Computed values

- Ba11(CN2)2N6 in P42/mnm, tetragonal: hybrid DFT (HSE06) theoretical band gap 1.19 eV
- Co3Ni5 in Pmm2, orthorhombic: DFT (r2SCAN) theoretical band gap 0.00 eV
- AgCrUS4 in Imma, orthorhombic: DFT (r2SCAN) theoretical band gap 0.00 eV
- Rb2TlMg2Br7 in I4/mmm, tetragonal: hybrid DFT (HSE06) theoretical band gap 4.56 eV
- BaMgCoGa2 in P4/mmm, tetragonal: DFT (r2SCAN) theoretical band gap 0.00 eV
- AgHgSI in Pmma, orthorhombic: hybrid DFT (HSE06) theoretical band gap 2.34 eV
- K2Cu5Te5 in Cmcm, orthorhombic: hybrid DFT (HSE06) theoretical band gap 0.00 eV
- PuAuSbH in P4/nmm, tetragonal: hybrid DFT (HSE06) theoretical band gap 0.00 eV
- Ti3MoZn in Cmcm: DFT (r2SCAN) theoretical band gap 0.00 eV
- Ag3SiS4 in Pmn21, orthorhombic: hybrid DFT (HSE06) theoretical band gap 0.00 eV
- CuIn5Se8 in C2, monoclinic: r²SCAN+rVV10 theoretical band gap 0.39 eV [expt.: CuIn5Se8 (phase not stated): optical gap 1.32 eV (ordered vacancy compound)]
- BaBi2Nb2O9 in Cmc21: hybrid DFT (HSE06) theoretical band gap 3.63 eV [expt.: BaBi2Nb2O9 (I4/mmm): band gap 3.3 eV (powder, UV-visible absorption edge)]
- CsLiYBr5 in C2/c: r²SCAN+rVV10 theoretical band gap 4.44 eV
- BaAu4As2 in C2/m, monoclinic: hybrid DFT (HSE06) theoretical band gap 0.00 eV
- GeSi in C2/m: hybrid DFT (HSE06) theoretical band gap 1.45 eV [expt.: Si0.5Ge0.5 (alloy, amorphous): optical gap 1.45 eV (film, hydrogenated a-Si,Ge:H, about 50 at.% Ge, glow discharge, Tauc plot)]
- Cs2Li2NpTe4 in C2/m: hybrid DFT (HSE06) theoretical band gap 1.41 eV